YClBr2 in C2/m was studied in r²SCAN+D3(BJ), where its cell volume per atom equals 33.8 A^3/atom.
CaMnRhP₂ in I-4m2 (+0.5% uniaxial strain along [100]) was studied in MACE-MPA-0 (machine-learned potential), where its cell volume per atom equals 15.7 A^3/atom.
Within r²SCAN, Sr4GeSI2 in P2/m (remark: without LO-TO splitting) is found to have a highest Γ-point phonon frequency of 194 cm-1.
HgTl₂PbCl₄ in C2/m was studied in GW (G₀W₀@HSE06), where its computed smallest valence-to-conduction band gap at the same k-point equals 4.039 eV.
Within HSE, Lu₂AgSn in Fm-3m (remark: doubtful: it includes the strain energy of another functional's geometry) is found to have a formation energy per atom of -0.48 eV per atom.
In the lab, Mn3Si (Fm-3m) shows a formation enthalpy of -137 kJ/mol (298 K). Within r²SCAN, Mn₃Si in P6₃/mmc (remark: not the ground state; doubtful) is found to have a formation energy per atom of -0.17 eV per atom.
Within GGA-PBEsol, Sr₂IrRuFe₂Sn₄ in C222 is found to have a lowest Γ-point phonon frequency excluding acoustic modes (imaginary reported as negative) of -39.06 cm-1.
Pd₃CuAg₂O₆ in P2/m was studied in HSE, where its formation energy per atom equals -0.31 eV per atom.
Within GGA-PBEsol, SrLaAg2Ga2 in P-3m1 (+1.2% uniaxial strain along [11-20]) is found to have a cell volume per atom of 24.1 A^3/atom.
ScAl₂CNO in R-3m was studied in SevenNet-l3i5+D3(BJ) (machine-learned potential), where its lowest Γ-point phonon frequency excluding acoustic modes (imaginary reported as negative) equals 107.3 cm-1.
CsH2I in Pmmn was studied in r²SCAN+D3(BJ), where its m_e* equals 1.14 m_e.
SrCaAuP in F-43m was studied in HSE, where its m_e* equals 0.16 m_e.
Within PBE0, antifluorite Na₂O is found to have a computed band gap of 4.21 eV.
When AgGaS2 (I-42d) is measured, the formation enthalpy is -302.8 kJ/mol (298 K, EMF). Within r²SCAN+D3(BJ), chalcopyrite AgGaS2 in I-42d (remark: doubtful: it includes the strain energy of another functional's geometry) is found to have a formation energy per atom of -0.67 eV per atom.
Within r²SCAN+SOC, LuScIn₄S₈ in C2/m (-3% biaxial strain in the (010) plane) is found to have a cell volume per atom of 23.4 A^3/atom.
Within GGA-PBEsol, RuAgZn₂ in P4/mmm (on the lattice of RuCuZn2) (remark: doubtful) is found to have a ⟨v_F⟩ of 5.457 10⁵ m/s.
AuSn2Sb in R3m was studied in r²SCAN+SOC (remark: doubtful: it includes the strain energy of another functional's geometry), where its formation energy per atom equals 0.03 eV per atom.
As measured, CaO (Fm-3m) has a highest zone-centre phonon of 295 cm⁻¹ (infrared dielectric response). lime (CaO) was studied in rigid-ion Morse (force field) (remark: without LO-TO splitting), where its highest Γ-point phonon frequency equals 391 cm-1.
Within HSE, CdZn3Se2Te2 in R3m (+1.5% uniaxial strain along [11-20]) (remark: without LO-TO splitting) is found to have a highest Γ-point phonon frequency of 222 cm-1.
Within HSE, ordered Cs₁.₅Rb₀.₅Se in P-4m2 (at 0.5 GPa) is found to have a computed smallest valence-to-conduction band gap at the same k-point of 2.699 eV.
Within LDA, 6H-SiC in P6₃mc is found to have a lowest Γ-point phonon frequency excluding acoustic modes (imaginary reported as negative) of 145.2 cm-1.
Within GGA-PBEsol, BaLi₄As₂ in R-3m (remark: without LO-TO splitting) is found to have a highest Γ-point phonon frequency of 406 cm-1.
K4Na4SOSe2 in I4mm was studied in TM (remark: doubtful: the cell isn't fully relaxed), where its formation energy per atom equals -1.12 eV per atom.
Within HSE, L10 PtMn (+1.6% uniaxial strain along [001], other dimensions held) is found to have a net spin moment of 0.00 μB per atom.